Computed values

compound  space group  case  observed  method  remark  result
Ag2Mn3O8Zn  R-3m  -  -  DFT-r2SCAN  -  largest on-site spin moment 3.080 μ_B
LiO4TaV  P4322  -  -  PBE+U  -  largest on-site spin moment 2.650 μ_B
Cl2CuFV  P2/m  -  -  DFT-PBEsol  -  largest on-site spin moment 1.918 μ_B
GeO8V3  C2  -  -  DFT-r2SCAN  -  largest on-site spin moment 1.280 μ_B
LaMn9Si4  I4/mcm  -  -  DFT-PBE  -  largest on-site spin moment 1.560 μ_B
CoF7MnNa2  Imma  -  -  PBE+U  -  largest on-site spin moment 3.880 μ_B
C2MnO6  P21/c  -2.4% (001) biaxial strain  -  r2SCAN+D3(BJ)  -  largest on-site spin moment 2.998 μ_B; E_strained − E_unstrained 1.378 meV/atom; direction-averaged in-plane stress σip (positive for tension) -0.491 GPa
Al9CoMg3Si5  P-62m  -  -  DFT-PBE  -  largest on-site spin moment 0.000 μ_B
FeLa2O6Sc  P4/mmm  P = 3 GPa  -  DFT (LDA)  doubtful  largest on-site spin moment 1.984 μ_B
NaNi2O3  C2/m  -  -  PBE+U  -  largest on-site spin moment 1.720 μ_B
Eu3O4Sr  Pm-3m  -  -  LDA+U  -  largest on-site spin moment 6.734 μ_B
CaFe2O8Si2  P-3c1  -  -  PBE+U  -  largest on-site spin moment 4.260 μ_B
alpha-quartz-type FePO4  P3121  -1% biaxial strain in the (11-20) plane  FePO4 (Pnma): ordered moment 4.15 μB (for Fe, at 2 K, by neutron diffraction, on a powder)  PBE0  not the ground state  largest on-site spin moment 4.204 μ_B
Gd2IrPdSi2  Pmc21  -  -  PBE+U  -  largest on-site spin moment 6.920 μ_B
titanium dichloride  Fm-3m  -  -  revPBE  -  largest on-site spin moment 1.430 μ_B
cubic perovskite potassium manganese fluoride  Pm-3m  -  ordered moment 5 μB (perovskite, for Mn)  PBE+U  -  largest on-site spin moment 4.686 μ_B